First-principles data

With DFT (LDA), we obtain for a (110) film of SnTiS4 (thickness t ≈ 8 Å (ordered-cell indices), Te substitution at the outermost S sites) an electron affinity of 5.71 eV. With HSE06@PBE, we obtain for AlGaAsSb (Cm, no. 8) a calculated band gap of 0.96 eV. With rev-vdW-DF2, we obtain for Sn2Ge6Se7S (Cm) a hole mass (harmonic mean over directions) of 0.303 m_e and an energy of mixing from SnGe3Se4 and SnGe3S4 in the Pm structure of 2.807 meV/atom. With DFT (LDA), we obtain for a neutral H interstitial in SnSi2Ge3 (Cm) (36-atom cell) a calculated widest gap near the Fermi level of 0.262 eV and a calculated gap between filled and empty levels of 0.000 eV. With RPBE, we obtain for Zr3HfCN3 (I4mm, no. 107) (remark: doubtful: it includes the strain energy of another functional's geometry) an energy of formation of -1.58 eV/atom. Calculations on Se replacing Te in antifluorite Rb2Te (Fm-3m, no. 225) (1 out of 8) with SevenNet-0 (machine-learned potential) yield a substitution energy of 0.01 eV. Calculations on Al3CuPt (P3m1, no. 156) with DFT-PBEsol yield a density of states within about 0.4 eV of the Fermi level of 0.216 states/eV per atom. With r2SCAN+D3(BJ), we obtain for Bi3SbTe6 (Cm, no. 8) a lattice constant a of 21.01 Å, a lattice constant b of 4.364 Å, a lattice constant c of 7.567 Å, a density of 7.301 g/cm³, a mean distance to the nearest neighbour of 3.062 Å and a β of the conventional cell of 96.89 °. With DFT (LDA), we obtain for ordered TaAs0.5P0.5(010) (Imm2, no. 44) (slab thickness = 3.4 Å) an ionization energy of 5.08 eV. With DFT (r2SCAN), we obtain for N substituting for C (site 1 of 6) in NbSiC2 (P3m1) (5.56% N) a lattice constant a of 3.206 Å, a lattice constant c of 16.48 Å, a mean distance from the doped site to its 4 nearest neighbours of 2.022 Å and a change in volume per atom of -0.435 %. Calculations on Ni2Ti2SiGe (Pmn2_1, no. 31) with DFT-PBE yield a mean distance from Si to its 9 nearest neighbours of 2.493 Å. Calculations on a (100) film of ZrTiO4 (about 8 Å thick) with hybrid DFT (HSE06) yield an ionization energy of 7.85 eV. With HSE06@PBE, we obtain for a (10-10) film of GaN (about 14 Å thick, with B for the outermost Ga) an ionization energy of 6.71 eV. With DFT-PBEsol, we obtain for TaNb2TiC4 (P2/m, no. 10) a density of states within about 0.4 eV of the Fermi level of 0.335 states/eV per atom. Calculations on a sheet of CuI (P3m1, no. 156) (thickness of 4 layers) with hybrid DFT (HSE06) yield an ionization energy of 5.57 eV. As measured, CuI (F-43m) has an ionisation energy of 5.2 eV. Calculations on β-Sn3N4 (P6_3/m, no. 176) with DFT-PBEsol (remark: without LO-TO splitting) yield a top optical phonon of 764 cm-1. Calculations on a (111) film of Ta (thickness of about 10 Å, with substitution of the outermost Ta by Ti) with DFT-PBE yield a work function of 3.36 eV. Calculations on the (11-20) surface of α-LiAlO2 (R-3m) (8.5 Å film) with HSE06@PBE yield a calculated smallest direct gap of 5.199 eV. With DFT (LDA), we obtain for the (001) surface of diamond-cubic Ge (Fd-3m) (7.1 Å film, hydrogen-capped) an electron affinity of 3.48 eV. With DFT-PBE, we obtain for vacancy-ordered double perovskite Cs2TeCl6 (Fm-3m) a volume of 34.7 Å³/atom. Experiment gives it a volume of 31.69 Å³/atom (diffraction). With DFT-PBEsol, we obtain for Ni2Pt2Co (Imm2, no. 44) an energy of formation of -0.03 eV/atom. Calculations on Ti replacing Nb in NbP2 (C2/m, no. 12) (1 out of 12) with DFT (r2SCAN) yield a calculated gap between filled and empty levels of 0.000 eV. Calculations on NbTa5 (P2/m, no. 10) with DFT-PBEsol yield a density of states within about 0.2 eV of the Fermi level of 1.313 states/eV per atom. With DFT-PBEsol, we obtain for YLaB4C4 (P4/m, no. 83) a density of states within about 0.4 eV of the Fermi level of 0.182 states/eV per atom.